- Σ9 (771)/(-5-57)[1-10] asymmetric tilt grain boundary in diamond-cubic Si: DFT (PBEsol) (remark: from thin grains and few k-points, so it can be tenths of an eV off; the two grains' band edges are offset, which narrows the gap; a lower structure may exist; may depend on the cell's size) theoretical Eg 0.57 eV
- AlN (P63mc, #186), ordered Mn-for-Al substitution (1 per 8 Al sites), wurtzite structure, neutral Al7MnN8 cell of symmetry P3m1, in shear on (10-10) along [-12-10], other stresses relaxed: DFT (r2SCAN) (remark: on a k-mesh that may miss the band edges) theoretical HOMO–LUMO gap under 0% shear strain (zero if the impurity introduces free carriers) 0.00 eV, theoretical HOMO–LUMO gap under 1.4% shear strain (zero if the impurity introduces free carriers) 0.00 eV, theoretical HOMO–LUMO gap under 3.5% shear strain (zero if the impurity introduces free carriers) 0.00 eV, theoretical HOMO–LUMO gap under 7% shear strain (zero if the impurity introduces free carriers) 0.00 eV, theoretical HOMO–LUMO gap under 10.5% shear strain (zero if the impurity introduces free carriers) 0.00 eV, theoretical HOMO–LUMO gap under 14% shear strain (zero if the impurity introduces free carriers) 0.00 eV
- SiC (F-43m, #216), in shear on (111) along [1-10], other stresses relaxed: HSE06 on r²SCAN geometries (remark: on a coarse k-mesh that may miss the band edges) band-gap energy at the highest point of the r2SCAN stress–strain curve 0.00 eV
- Σ9 (221)[1-10] symmetric tilt grain boundary in diamond-cubic C: hybrid DFT (HSE06) (remark: from thin grains and few k-points, so it can be tenths of an eV off) theoretical Eg 5.51 eV, energy of the highest occupied state relative to the bulk valence-band top -0.19 eV, lowest unoccupied level relative to the bulk conduction band minimum -0.04 eV
- MoP (P-6m2, #187), freestanding 0.81-nm-diameter nanowire oriented along the [10-10] direction, 20 atoms per repeat, as Mo10P10: RPBE on rescaled r²SCAN geometries (remark: partly reconstructed from the ideal cut) theoretical band gap energy Eg 0.06 eV; vs observed: undoped MoP (P-6m2): band gap = 0 eV (a metal, no gap)
- SiO2 (P3121, #152), α-quartz structure, in tension along [10-10], other stresses relaxed: HSE06 on r²SCAN geometries (remark: on a coarse k-mesh that may miss the band edges) band-gap energy at the highest point of the r2SCAN stress–strain curve 2.58 eV
- free-standing monolayer GeS (puckered): hybrid DFT (HSE06) theoretical energy band gap 2.46 eV
- Σ15 (5-12)[11-2] symmetric tilt grain boundary in rock-salt MgO: hybrid DFT (HSE06) (remark: from thin grains and few k-points, so it can be tenths of an eV off) theoretical Eg 4.87 eV, energy of the highest occupied state relative to the bulk valence-band top 0.10 eV, lowest unoccupied level relative to the bulk conduction band minimum -1.57 eV
- RhSi (Pnma, #62), freestanding 0.47-nm-diameter nanowire oriented along the [001] direction, 8 atoms per repeat, as Rh4Si4: PBEsol on rescaled r²SCAN geometries (remark: partly reconstructed from the ideal cut) theoretical band gap energy Eg 0.25 eV
- BaTiO3 (P4mm, #99), tetragonal perovskite structure, in tension along [001], other stresses relaxed: DFT (r2SCAN) (remark: in r2SCAN the structure is unstable, or nearly so, even before it's strained; on a k-mesh that may miss the band edges) theoretical bandgap under a tensile strain of 8.8% 2.25 eV, theoretical bandgap under a tensile strain of 9.4% 2.25 eV, theoretical bandgap under a tensile strain of 10% 2.26 eV, theoretical bandgap under a tensile strain of 10.6% 2.26 eV, theoretical bandgap under a tensile strain of 11.2% 2.26 eV, theoretical bandgap under a tensile strain of 11.9% 2.27 eV
- Ge (Fd-3m, #227), ordered Pb-for-Ge substitution (1 per 16 Ge sites), neutral Ge15Pb cell of symmetry F-43m, in tension along [111], other stresses relaxed: DFT (r2SCAN) (remark: on a k-mesh that may miss the band edges) theoretical bandgap between the highest occupied and lowest unoccupied states when strained 12.5% in tension (zero if the guest species contributes free carriers) 0.00 eV, theoretical bandgap between the highest occupied and lowest unoccupied states when strained 15% in tension (zero if the guest species contributes free carriers) 0.00 eV, theoretical bandgap between the highest occupied and lowest unoccupied states when strained 16.5% in tension (zero if the guest species contributes free carriers) 0.00 eV, theoretical bandgap between the highest occupied and lowest unoccupied states when strained 17.5% in tension (zero if the guest species contributes free carriers) 0.00 eV, theoretical bandgap between the highest occupied and lowest unoccupied states when strained 18.8% in tension (zero if the guest species contributes free carriers) 0.00 eV, theoretical bandgap between the highest occupied and lowest unoccupied states when strained 20% in tension (zero if the guest species contributes free carriers) 0.00 eV
- InP (F-43m, #216), in compression along [111], other stresses relaxed: DFT (r2SCAN) (remark: on a coarse k-mesh that may miss the band edges) band-gap energy at the highest point of the r2SCAN stress–strain curve 0.00 eV
- GaAs (F-43m, #216), under a constant hydrostatic pressure of 8 GPa, in tension along [111], other stresses relaxed, stress and strain counted from the hydrostatic state: DFT (r2SCAN) (remark: on a k-mesh that may miss the band edges) theoretical bandgap under a tensile strain of 0% 1.57 eV, theoretical bandgap under a tensile strain of 1% 1.50 eV, theoretical bandgap under a tensile strain of 2.5% 1.34 eV, theoretical bandgap under a tensile strain of 5% 1.02 eV, theoretical bandgap under a tensile strain of 7.5% 0.62 eV, theoretical bandgap under a tensile strain of 10% 0.22 eV
- Si3N4 (P63/m, #176), mode I cleavage on (10-11), β-Si3N4-type structure, cut between atomic planes 0.26 Å apart, with N outermost on both sides: DFT (r2SCAN) (remark: on a k-mesh that may miss the band edges) theoretical bandgap at a rigid opening displacement of 0.15 Å 4.82 eV, theoretical bandgap at a rigid opening displacement of 0.3 Å 4.39 eV, theoretical bandgap at a rigid opening displacement of 0.45 Å 3.82 eV, theoretical bandgap at a rigid opening displacement of 0.6 Å 3.18 eV, theoretical bandgap at a rigid opening displacement of 0.8 Å 2.38 eV, theoretical bandgap at a rigid opening displacement of 1.05 Å 1.53 eV
- Ga2O3 (C2/m, #12), β-gallia-type structure, axes b < c < a, β = 104°, in shear on (001) along [010], other stresses relaxed: HSE06 on r²SCAN geometries (remark: on a coarse k-mesh that may miss the band edges) band-gap energy at the highest point of the r2SCAN stress–strain curve 4.12 eV
- free-standing monolayer 2H-MoS2: dielectric-dependent range-separated hybrid r²SCAN theoretical energy band gap 2.75 eV
- CdTe (F-43m, #216), in tension along [111], other stresses relaxed: DFT (r2SCAN) (remark: on a k-mesh that may miss the band edges) theoretical bandgap under a tensile strain of 12.5% 0.53 eV, theoretical bandgap under a tensile strain of 15% 0.50 eV, theoretical bandgap under a tensile strain of 15.7% 0.52 eV, theoretical bandgap under a tensile strain of 16.2% 0.53 eV, theoretical bandgap under a tensile strain of 16.9% 0.56 eV, theoretical bandgap under a tensile strain of 17.5% 0.61 eV
- Al2O3 (R-3c, #167), corundum-type structure, in shear on (0001) along [1-100], other stresses relaxed: HSE06 on r²SCAN geometries (remark: on a coarse k-mesh that may miss the band edges) band-gap energy at the highest point of the r2SCAN stress–strain curve 7.20 eV
- HfO2 (P21/c, #14), mode I cleavage on (100), baddeleyite structure, axes a < b < c, β = 100°, cut between atomic planes 0.72 Å apart, with O outermost on both sides: DFT (r2SCAN) (remark: on a k-mesh that may miss the band edges) theoretical bandgap at a rigid opening displacement of 1.4 Å 3.33 eV, theoretical bandgap at a rigid opening displacement of 1.9 Å 3.30 eV, theoretical bandgap at a rigid opening displacement of 2.6 Å 3.27 eV, theoretical bandgap at a rigid opening displacement of 3.6 Å 3.24 eV
- LiTaO3 (R3c, #161), LiNbO3-type structure, in shear on (11-20) along [1-100], other stresses relaxed: HSE06 on r²SCAN geometries (remark: past the first instability in r2SCAN; on a coarse k-mesh that may miss the band edges) band-gap energy at the highest point of the r2SCAN stress–strain curve 5.05 eV
- GaN (P63mc, #186), wurtzite structure, in shear on (0001) along [1-100], other stresses relaxed: DFT (r2SCAN) (remark: on a coarse k-mesh that may miss the band edges) band-gap energy at the highest point of the r2SCAN stress–strain curve 1.14 eV
- free-standing monolayer 1T-ZrS2: rev-vdW-DF2 theoretical energy band gap 1.14 eV